Benchmark for K2Cu(SO4)2·6H2O (P21/c)

Volume: calculated: r2SCAN+U+rVV10 10.1 Å³/atom; r2SCAN+U 10.41 Å³/atom; r²SCAN 10.43 Å³/atom | measured: 10.56 Å³/atom (diffraction); 10.62 Å³/atom (diffraction)
Density: calculated: r2SCAN+U+rVV10 2.34 g/cm³; r2SCAN+U 2.27 g/cm³; r²SCAN 2.27 g/cm³ | measured: 2.22 g/cm³ (298 K); 2.224 g/cm³ (cyanochroite); 2.234 g/cm³ (cyanochroite, X-ray cell); 2.23 g/cm³ (cyanochroite, specific gravity)